According to LDA, LuCo₂BGe (space group I4mm, #107) (on the lattice of LaCo2BGe) has a DOS near E_F (about ±0.2 eV) of 0.549 states/eV per atom.

According to r²SCAN, La₂InNiB₂N₂ (space group P4̄m2, #115) has a DOS near E_F (about ±0.2 eV) of 0.320 states/eV per atom.

At the GGA-PBEsol level, Mg2PtPd (space group P4/mmm) shows a frequency of the lowest Γ-point optical mode (negative values denote imaginary frequencies) of 96.11 cm^-1, a phonon contribution to the basal-plane electrical resistivity at 300 K of 3.303 μΩ cm, a ρ_ph(300 K) along c of 2.311 μΩ cm, an EPC constant λ of 0.120 and an electronic MFP λ_e (T = 300 K) of 45.16 nm.

At the RPA@r2SCAN level, CrNb (space group Pm3̄m, #221) shows a formation enthalpy of 0.05 eV atom⁻¹.

According to LDA, AsSeCl (space group P3m1, #156) (at 2 GPa) has an atomic volume of 21.5 Å³/atom.

According to HSE06, FeRuRh10 (space group C2/m) (remark: not the ground state) has a net spin moment of 0.54 Bohr magnetons per atom.

According to r²SCAN, Ca2Zn3Se4Te (space group Imm2) has an electron effective mass of 0.20 m_e.

According to GGA-PBEsol, Sc2GeTe (space group R-3m) has a v_L (polycrystal) of 4.916 km s⁻¹, a v_t (polycrystal) of 2.794 km s⁻¹ and a Debye temperature derived from elastic moduli of 327.9 K.

According to HSE06, Y₃O (space group P6₃22, #182) (on the lattice of Sc3O) has a DOS near E_F (about ±0.2 eV) of 0.920 states/eV per atom.

According to PET-OMat-S (machine-learned potential), InGa₄Al₃N₈ (space group R3m, #160) has a formation enthalpy of -0.75 eV atom⁻¹.

At the rev-vdW-DF2 level, WNbMo₃ (space group R3m, #160) shows a DOS near E_F (about ±0.2 eV) of 0.449 states/eV per atom.

According to r²SCAN, RbNaCdO₂ (space group C2/m, #12) has an electron effective mass of 0.31 m_e.

At the HISS level, Sr2Au3Pb (space group R-3m) shows a frequency of the lowest Γ-point optical mode (negative values denote imaginary frequencies) of 36.02 cm^-1.

At the r²SCAN level, Mo₃Rh (space group Pm3̄n, #223) (remark: without LO-TO splitting) shows an ω_max(Γ) of 261 cm^-1.

At the TASK level, Li₂BaSiO₄ (space group I4̄2m, #121) shows a directionally averaged hole effective mass (harmonic mean) of 1.269 m_e.

According to GGA-PBEsol, Cr₂Ru (space group Fd3̄m, #227) has an atomic volume of 11.9 Å³/atom.

According to GGA-PBEsol, Fe₇Ni (space group R3̄m, #166) has an elastic constant C13 of 97.58 GPa, an elastic constant C33 of 347.9 GPa, an elastic constant C44 of 81.59 GPa, a highest spin moment of any atom of 2.522 μ_B, a polycrystalline Poisson's ratio ν (Hill average) of 0.282 and a v_L (polycrystal) of 5.943 km s⁻¹.

At the PET-OMat-S (machine-learned potential) level, CsCuCdS₂ (space group Cmme, #67) (remark: without LO-TO splitting) shows an ω_max(Γ) of 382 cm^-1.

At the HSE12 level, beta-LiAl (space group Fd3̄m, #227) (+1.5% biaxial strain in the (110) plane) (remark: doubtful: the k-mesh, or the interpolation on it, may be too coarse) shows a DOS near E_F (about ±0.2 eV) of 0.106 states/eV per atom.

According to GGA-PBEsol, PtCu3 (space group C2/m) (on the lattice of PtAu3) has a frequency of the lowest Γ-point optical mode (negative values denote imaginary frequencies) of 32.96 cm^-1.

According to PET-OMAD-S (machine-learned potential), Be2SeTe (space group I-42d) has an isotropic shear modulus μ (Hill approximation) of 43.33 GPa, an E_VRH of 107.1 GPa, an elastic constant C11 of 108.9 GPa, an elastic constant C12 of 46.42 GPa, an elastic constant C13 of 47.52 GPa and an elastic constant C33 of 108.1 GPa.

At the GGA-PBEsol level, TiNbAl (space group P63/mmc) shows a frequency of the lowest Γ-point optical mode (negative values denote imaginary frequencies) of 116.6 cm^-1, a phonon contribution to the basal-plane electrical resistivity at 300 K of 32.56 μΩ cm, a ρ_ph(300 K) along c of 20.13 μΩ cm, an EPC constant λ of 0.249 and an electronic MFP λ_e (T = 300 K) of 7.835 nm.

Experimentally, MgTe (P63mc) at ambient pressure has a volume of 32.42 Å³/atom (diffraction). At the LDA level, wurtzite MgTe (at 3 GPa) shows an atomic volume of 30.5 Å³/atom.

At the AM05 level, Au2Sb (space group Fm-3m) (remark: doubtful: it includes the strain energy of another functional's geometry) shows a formation enthalpy of 0.10 eV atom⁻¹.

At the MACE-MPA-0 (machine-learned potential) level, MgAlAsO (space group Pca21) shows an atomic volume of 17.1 Å³/atom.

At the r2SCAN+D3(BJ) level, HfSnTiSe₆ (space group Cm, #8) shows a highest Gamma-point phonon wavenumber of the calculated cell of 275.5 cm^-1.

At the PBEsol+D3(BJ) level, SbNS₂F₆ (space group C2/m, #12) (remark: without LO-TO splitting) shows an ω_max(Γ) of 1529 cm^-1.

At the r2SCAN+rVV10 level, ZrSn₃Se₈ (space group R3̄m, #166) (remark: doubtful: the gap is so narrow that the bands may be crossed or inverted) shows a computed band gap of 0.11 eV.

At the SOGGA level, LaYNb₄Ru₆ (space group I4/mmm, #139) shows a DOS near E_F (about ±0.4 eV) of 0.739 states/eV per atom and an excess enthalpy over a mechanical mixture of P4/mmm YNb₂Ru₃ and P4/mmm LaNb₂Ru₃ of 16.47 meV atom⁻¹.

According to r²SCAN, SrCaNI (space group R-3m) (remark: without LO-TO splitting) has an ω_max(Γ) of 444 cm^-1.

According to PET-OMAD-S (machine-learned potential), Ti6InGaN2 (space group Fm-3m) has a Debye temperature derived from elastic moduli of 390.2 K.

According to r2SCAN+rVV10, CaTlSeCl (space group R3m, #160) has an atomic volume of 29.3 Å³/atom.